Simulation summary

## YScO3 (space group Pnma), +1.5% biaxial strain in the (001) plane
GGA-PBE results
lattice constant a: 5.827 Å
lattice constant b: 8.114 Å
lattice constant c: 5.390 Å
density: 4.740 g/cm³
mean distance to the nearest neighbour: 2.139 Å
shortest distance from O to its first shell of neighbours: 2.096 Å
measured: unstrained YScO3 (perovskite, Pnma): density 4.931 g/cm³ (from unit-cell volume)

## MgZnO2 (space group P-6m2)
PBE0@PBE results
theoretical smallest direct gap: 4.599 eV
measured: MgZnO2 (alloy, P63mc): band gap 4.5 eV (film)